Calculated properties

## InS, isolated sheet, -2.4% uniaxial strain along the shortest lattice vector
AM05 results
ionization potential: 6.36 eV

## Fe3Ge (space group Pm-3m)
revPBE results
magnetic moment: 1.69 μB/atom
measured: net moment 1.65 μB/atom (by magnetisation measurements)

## ordered FeS₀.₅Se₀.₅ (space group P4mm, #99)
PBE+D2 results
remark: doubtful
density of states within about 0.2 eV of the Fermi level: 0.632 states/eV per atom
mean Fermi velocity: 2.758 10⁵ m/s

## ordered MgGe₀.₅Si₀.₅O₃ (space group R3, #146), biaxially strained by -0.5% in the (0001) plane
MACE-MPA-0 (machine-learned potential) results
energy relative to the unstrained cell: 0.700 meV/atom
mean in-plane stress, positive in tension: -2.375 GPa

## ReNBr (space group P-6m2, #187)
rVV10 results
formation energy: 0.48 eV/atom

## hcp Y (space group P6₃/mmc, #194), under an applied pressure of 1.5 GPa
PBE results
density of states within about 0.2 eV of the Fermi level: 1.954 states/eV per atom

## Zr₅Bi₃Sb (space group P6₃/mcm, #193)
MACE-MPA-0 (machine-learned potential) results
volume: 23.4 Å³/atom

## M'-YTaO₄, ε_[100] = +0.8%, uniaxial
PBE results
electron effective mass: 1.82 m_e

## cubic Si₃N₄, biaxially strained by -0.75% in the (001) plane
HSE06@PBE results
computed band gap: 4.74 eV
measured: unstrained Si3N4 (γ, spinel, Fd-3m): band gap 5.05 eV

## MgZnO2 (space group R-3m)
PET-OMat-S (machine-learned potential) results
volume: 9.9 Å³/atom

## V₂N (space group P-3m1, #164), lattice parameters set to Ta₂N values
r2SCAN results
lowest optical phonon at the zone centre (negative if imaginary): 173.6 cm⁻¹

## Mn₂PdPtNi₄ (space group Pmm2, #25)
PBE results
magnetic moment: 1.16 μB/atom

## ordered Ge₀.₂₅Si₀.₇₅O₂ (space group P3, #143)
PBEsol results
electron effective mass: 0.63 m_e

## ordered PbS₀.₅Se₀.₂₅Te₀.₂₅ (space group Pmm2, #25), under an applied pressure of 2 GPa
PBE0@PBE results
computed smallest direct gap: 1.164 eV

## CaYAl₈ (space group Cmmm, #65), ε_[010] = +2.4%, uniaxial
PW91 results
density of states within about 0.2 eV of the Fermi level: 0.491 states/eV per atom

## Pb3ZrTi2O9 (space group P4/mmm)
MACE-MPA-0+D3(BJ) (machine-learned potential) results
lowest optical phonon at the zone centre (negative if imaginary): -195.1 cm⁻¹

## Na₃In₂Cl₅ (space group C2/m, #12)
AM05 results
volume: 26.8 Å³/atom

## RbZn₄As₃ (space group P4/mmm, #123)
PET-OMAD-S (machine-learned potential) results
bulk modulus: 36 GPa

## CsLuTi₂O₆ (space group Amm2, #38), under an applied pressure of 1.5 GPa
PBEsol results
volume: 12.3 Å³/atom

## In₆NAs₅ (space group P3m1, #156)
MACE-MPA-0 (machine-learned potential) results
remark: without LO-TO splitting
highest zone-center phonon: 509 cm-1

## wurtzite AlSb (space group P6₃mc, #186), ε_biax = +2.25% in the (0001) plane, all other strains zero
GW (G0W0@PBE) results
computed band gap: 1.39 eV
measured: unstrained AlSb (phase not stated): band gap 1.6 eV (indirect, conduction minimum near X)

## MgCd₂Se₃ (space group P2₁, #4)
r2SCAN results
volume: 28.0 Å³/atom

## KFeTe2 (space group C2/c)
PBE results
remark: doubtful: it includes the strain energy of another functional's geometry
formation energy: -0.46 eV/atom

## AgCuO (space group Cmme, #67), ε_[001] = +1.2%, uniaxial
PBE results
remark: doubtful
mean transverse strain: -0.461 %